{"compound": "chalcopyrite MgSiP2", "space_group": "I-42d", "method": "DFT (r2SCAN)", "energy of formation [eV/atom]": -0.53}
{"compound": "(100)-oriented Rb2B9C2N7 surface", "space_group": "Amm2", "system": "against: water", "method": "band alignment in G0W0 (on r²SCAN's bands)", "margin for making hydrogen at pH 7 by G0W0 [eV]": 4.84, "margin for making oxygen at pH 7 by G0W0 [eV]": -3.35, "limiting margin for splitting neutral water by G0W0 [eV]": -3.35}
{"compound": "(10-12)-oriented BeDySi surface", "space_group": "P6_3/mmc", "method": "DFT (r2SCAN)", "surface energy [J/m2]": 1.56}
{"compound": "Rh3Ag/Rh(111) under +2% strain at 150 °C", "method": "VASP (RPBE)", "d-band centre [eV]": -1.54, "lowest exchange energy with the second layer [eV]": 0.76, "CO adsorption energy [eV]": -1.73, "C-O stretch of atop CO [cm⁻¹]": 2018}
{"compound": "PdP3", "space_group": "Im-3", "method": "DFT (r2SCAN)", "volume [Å³/atom]": 17.1}
{"compound": "BiSI", "space_group": "P3m1", "experiment": "BiSI (Pnma): volume 29.62 Å³/atom (diffraction)", "method": "r²SCAN+rVV10", "volume [Å³/atom]": 32.7}
{"compound": "Si: silicon with 1 Al added and 3 Si removed, in charge state +1, structure bf0e36", "method": "Our DFT code (PBEsol)", "energy from the start [eV]": 0.00}
{"compound": "Ni2NdGe2", "space_group": "I4/mmm", "method": "DFT (r2SCAN)", "volume [Å³/atom]": 16.7}
{"compound": "Ni6Ac2La3Si6", "space_group": "I4/mmm", "method": "r²SCAN+rVV10", "density [g/cm³]": 6.97, "energy above competing phases [meV/atom]": 41, "cohesive energy [eV/atom]": 5.33, "states at Fermi level [per eV per atom]": 0.76}
{"compound": "(0001)-oriented SnIrGd surface", "space_group": "P-62m", "method": "DFT (r2SCAN)", "remark": "on the Gd3Ir side of (0001), nearest to Ir", "energy of CH4's fragments side by side in r2SCAN [eV]": -0.98}
{"compound": "Ba3Al2SiO8", "space_group": "P3m1", "method": "DFT (r2SCAN)", "volume [Å³/atom]": 13.8}
{"compound": "Ba2SiSe4", "space_group": "P2_1/m", "system": "arsenic at the selenium position", "method": "the study of a defect (r²SCAN, against HSE06's band edges)", "defect's formation energy in mid-gap, under the growth that favours it [eV]": 0.92}